Calculated properties

We ran PBEsol on LiHf2Mn3P3 (Amm2) and found that its volume is 13.2 Å3/atom.
When LiSb3O8 (P2) is calculated with LDA, the formation enthalpy is -1.77 eV/atom.
We ran r2SCAN+U+rVV10 on Ba3V2O7 (I4/mmm) and found that its volume is 13.9 Å3/atom.
When LiZnP (lithium zinc phosphide) (F-43m) is calculated with HSEsol, the calculated minimum direct band gap is 2.57 eV, the theoretical density is 3.75 g cm⁻³ and the E_hull (compound itself excluded from the hull) is -132 meV per atom.
When RbCr2F6 (C2) is calculated with r2SCAN+U, the volume is 17.4 Å3/atom.
Experiment gives Ba4Bi3 (I-43d) a volume of 41.94 Å³/atom (diffraction). We ran r2SCAN+rVV10 on Ba4Bi3 (I-43d) and found that its volume is 42.5 Å3/atom.
When K2CoH7 (Imm2) is calculated with r²SCAN, the calculated minimum direct band gap is 3.15 eV.
When Rb5Au3S4 (C2) is calculated with r2SCAN+rVV10, the volume is 34.9 Å3/atom.
We ran r²SCAN on KNbB2O6 (Pmn21) and found that its theoretical density is 3.06 g cm⁻³, its E_hull (compound itself excluded from the hull) is 6 meV per atom and its cohesive energy per atom is 6.37 eV/atom.
We ran a Pourbaix diagram (r2SCAN+rVV10, with tabulated energies of ions and oxides) on EuBi2O4Cl (P4/mmm) (pH: 7) and found that its energy above the Pourbaix hull at pH = 7 and E = 1.23 V is 0.00 eV/atom, its fraction of non-O, non-H atoms dissolved or released as gas at pH 7 and 1.23 V is 0.0 % and its Pilling–Bedworth ratio for the O-containing solids formed at pH 7 and 1.23 V is 0.0.
When Rb4Fe10O17 (P1) is calculated with r²SCAN, the volume is 14.1 Å3/atom.
We ran r²SCAN on Ba11Ta4V4O31 (R-3m) and found that its volume is 15.7 Å3/atom.